First-principles data

1. GeHfTi [#129], +3% biaxial strain in the (110) plane: HSE06 theoretical band gap 0.0 eV
2. ZnCdHg3S2Te3 [Pm]: r²SCAN formation energy -0.4 eV/atom
3. CaHgKSb [#215], on the lattice of KBaHgSb: r²SCAN Poisson's ratio (Hill average) 0.176, longitudinal speed of sound in a polycrystal 2.405 km/s, transverse speed of sound in a polycrystal 1.508 km/s, elastic Debye temperature 149.1 K
4. Ti2Sn [P63/mmc], +1.5% uniaxial strain along [11-20]: r²SCAN mean transverse strain -0.376 %
5. K₂N₂Ti [#164]: PBEsol formation energy -0.5 eV/atom
6. ordered ScTa₀.₅Nb₀.₅O₄ [#3]: optB88-vdW (remark: doubtful: it includes the strain energy of another functional's geometry) formation energy -3.4 eV/atom
7. CuPdPt₂Sc₄ [#166]: BEEF-vdW density of states within about 0.2 eV of the Fermi level 0.674 states/eV per atom
8. ordered Ta₀.₅Nb₀.₅Co₂ [#164], P-3m1 order with 38% unlike pairs: r²SCAN magnetic moment 1.2 μB/atom
9. Li₇O₆Ta [#146], +1.5% shear strain between [0001] and [11-20]: PBEsol onset of strong absorption (10 per μm) 4.728 eV, reflectance at 589 nm 11.27 %, refractive index at 589 nm 2.011, extinction coefficient at 589 nm 0.000, refractive index at 193 nm 1.612, extinction coefficient at 193 nm 0.885
10. Ta2PdSb3 [P-4m2], on the lattice of Hf2PdSb3: HSE12s density of states within about 0.2 eV of the Fermi level 0.542 states/eV per atom
11. SrPdIn3Ga [Cm], -0.5% uniaxial strain along [010]: r²SCAN density of states within about 0.4 eV of the Fermi level 0.364 states/eV per atom
12. β-mercury(II) sulfide [#216], +1.5% biaxial strain in the (001) plane: MS1 theoretical band gap 0.0 eV [experimental value: HgS (F-43m): optical gap 0.54 eV (film, absorption edge from transmission and reflection)]
13. Al₃As₃Ga₃PSb₂ [#8]: SCAN hole mass (harmonic mean over directions) 0.171 m_e
14. CoNi₅Pd₃Pt [#6], -1.5% biaxial strain in the (001) plane: PBEsol longest distance from Ni to its first shell of neighbours 2.702 Å, strain normal to the (001) plane 1.504 %
15. ordered NbReS₂.₅Te₁.₅ [#156], +2% biaxial strain in the (0001) plane, other dimensions held: LDA density of states within about 0.4 eV of the Fermi level 0.749 states/eV per atom
16. Co₂MgZr [#225]: rSCAN density of states within about 0.2 eV of the Fermi level 0.296 states/eV per atom, mean Fermi velocity 3.255 10⁵ m/s
17. GaMnPd₂ [#225]: AM05 magnetic moment 1.0 μB/atom
18. C₁₄H₁₈Br₂At₂N₂ [#2], +1.5% uniaxial strain along [100], other dimensions held: r²SCAN mean distance to the nearest neighbour 1.298 Å, shortest distance from N to its first shell of neighbours 1.352 Å, longest distance from N to its first shell of neighbours 1.353 Å
19. ordered Hf₀.₅Zr₀.₅CoZn [#38]: PET-OMat-S (machine-learned potential) formation energy -0.4 eV/atom
20. Mo4VN4 [I4/m]: r2SCAN+SOC density of states within about 0.2 eV of the Fermi level 0.386 states/eV per atom
21. MgHgGe2P4 [I-4]: PET-OMAD-S (machine-learned potential) shear modulus (Hill average) 31.75 GPa, Young's modulus (Hill average) 82.83 GPa, elastic constant C11 102.3 GPa, elastic constant C12 56.53 GPa, elastic constant C13 56.62 GPa, elastic constant C33 91.74 GPa
22. ordered Mg₀.₅Cd₀.₅S₀.₅Te₀.₅ [#160]: PET-MAD-S 1.6 (machine-learned potential) formation energy -1.0 eV/atom
23. As₃B₇NP₃ [#160]: GFN1-xTB (tight binding) volume 12 Å³/atom
24. LaO₄Rb₂Y [#10]: PBEsol transverse speed of sound in a polycrystal 2.840 km/s, elastic Debye temperature 359.0 K
25. AgCo₃Ni₄ [#123], on the lattice of Co3CuNi4: r²SCAN magnetic moment 1.0 μB/atom
26. C₁₀H₆S₂ [#2]: PET-OMat-S+D3(BJ) (machine-learned potential) volume 11 Å³/atom [experimental value: volume 11.80 Å³/atom (298 K, diffraction)]
27. PICl6 [P-421m]: HSE06+D3 electron effective mass 2.65 m_e
28. Hf2N2Se [Immm]: HSE12 theoretical smallest direct gap 3.222 eV, median energy of the optical transitions 6.486 eV
29. Mn6Al2O [P-3m1]: LAK density of states within about 0.2 eV of the Fermi level 0.585 states/eV per atom, spin polarisation near the Fermi level -40.31 %, largest spin moment on one atom 3.650 μB
30. ordered Ga₀.₂In₀.₈As₀.₂Sb₀.₈ [#160]: PET-OMAD-S (machine-learned potential) formation energy -0.1 eV/atom
31. C6H5ClN2 [P-1]: HSE06+D3 volume 12 Å³/atom [experimental value: volume 12.61 Å³/atom (123 K, diffraction)]
32. ordered TiFeRhGa₀.₅Al₀.₅ [#115], +6.75% shear strain between [100] and [001]: BEEF-vdW energy relative to the unstrained cell 21.33 meV/atom, shear stress 7.587 GPa